| Crystal | Space group | System | Method | Remark | Result | measured |
|---|---|---|---|---|---|---|
| FeNbSb | F-43m, No. 216 | - | vdW-DF2 | - | lattice parameter a 6.105 Å | a = 5.953 Å (polycrystal, X-ray diffraction) |
| Bi4O12Si3 | I-43d, No. 220 | - | LAK | - | mean atomic volume 15 A^3/atom | volume 14.32 Å³/atom (diffraction) |
| K6P5S20Yb3 | C2/c, No. 15 | - | revPBE | - | lattice parameter a 28.308 Å; b-axis length 13.149 Å; c 26.277 Å; crystallographic angle β 118.16 deg | - |
| double perovskite Cl6Cs2FeNa | Fm-3m, No. 225 | - | GGA-PBE | the highest of several | wavenumber of the LO mode at the zone centre 263 cm-1 | - |
| La2Zr2O7 | Fd-3m | - | r2SCAN+D3 | - | rigidity modulus μ of the isotropic aggregate 90.5 GPa; isotropic Young's modulus 231 GPa; effective isotropic Poisson ratio 0.277; elastic stiffness coefficient c11 285 GPa; elastic stiffness coefficient c12 116 GPa; elastic stiffness coefficient c13 116 GPa | shear modulus 94.2 GPa (pyrochlore, ceramic, 298 K, fully dense value, ultrasonic pulse-echo), Young's modulus 239 GPa (powder), Poisson's ratio 0.28 |
| NaI | Fm-3m | - | optB88-vdW | - | lattice parameter a 6.443 Å | a = 6.47 Å (298 K) |
| Rh2VSn | I4/mmm | - | r²SCAN | - | V spin magnetic moment ms 1.80 μ_B | - |
| D023 Al3Hf | - | - | AM05 | - | E_form -0.4 eV atom⁻¹ | formation enthalpy -148 kJ/mol (give or take 0.021, at 300 K, by direct drop calorimetry) |
| tugarinovite (MoO2) | - | - | vdW-DF-cx | - | mean atomic volume 11 A^3/atom | volume 10.83 Å³/atom (diffraction) |
| CdI2-type Cl2Ti | - | - | HSE06 | - | lattice parameter a 3.700 Å; c 6.765 Å | a = 3.56 Å (CdI2 type) |
| BaGa2Ge2O8 | P21/c, No. 14 | - | r2SCANh | - | mean atomic volume 16 A^3/atom | volume 15.61 Å³/atom (diffraction) |
| CsO6ScSe2 | Pnma, No. 62 | - | vdW-DF-cx | - | lattice parameter a 17.545 Å; b-axis length 5.642 Å; c 6.870 Å | a = 17.48, b = 5.604, c = 6.992 Å (298 K, diffraction, on the paper's own axes) |
| aluminate sodalite Al6Ca4O16W | I-43m, No. 217 | - | revPBE+D3 | D3 may have made this false | bulk modulus K 80 GPa | Al6Ca4O16W (sodalite type): bulk modulus 59 GPa |
| chalcopyrite CdGeP2 | I-42d, No. 122 | - | PBE+D3 | of the electrons alone, at long wavelengths | refractive index n 3.52; linear birefringence 0.0404 | refractive index 3.15 (chalcopyrite, at 10600 nm), size of the birefringence 0.0551 (at 850 nm, optically positive, prism) |
| alpha-CoI2 | - | - | vdW-DF2 | - | mean atomic volume 34 A^3/atom | - |
| S3Ti | P21/m, No. 11 | - | r2SCAN+D3 | the highest polar mode's | zone-centre transverse optical phonon frequency 568 cm-1 | - |
| C15 LuRh2 | Fd-3m | - | revPBE+D3 | - | lattice parameter a 7.368 Å | a = 7.355 Å (diffraction) |
| delta′-Al3Li | Pm-3m, No. 221 | - | revPBE+D3 | - | E_form -0.1 eV atom⁻¹ | - |
| chalcopyrite GeP2Zn | - | - | r2SCAN0 | - | computed energy gap 2.7 eV | band gap 2.0 eV (single crystal, absorption edge and electroreflectance) |
| rock-salt BaS | Fm-3m | on the r2SCAN+rVV10 structure | GGA-PBEsol | on the structure from r²SCAN+rVV10 | clamped-ion dielectric permittivity ε(∞) 4.91 | electronic permittivity 4.64 (rock-salt) |
| antifluorite K2O | Fm-3m, No. 225 | - | r²SCAN | - | E_form -1.2 eV atom⁻¹ | formation enthalpy -86.4 kcal/mol, or -1.25 eV/atom (anti-fluorite, 298 K) |
| Rb4Ge(P2Se6)2 | Pca21 | - | HSE06 | - | computed minimum direct band gap 2.51 eV | - |
| scheelite-type EuO4W | - | - | r2SCAN0 | - | E_form -2.8 eV atom⁻¹ | - |
| BaFeO10Si4 | P4/ncc, No. 130 | - | rev-vdW-DF2 | in its own antiferromagnetic order | net magnetization 0.0 μ_B/atom | - |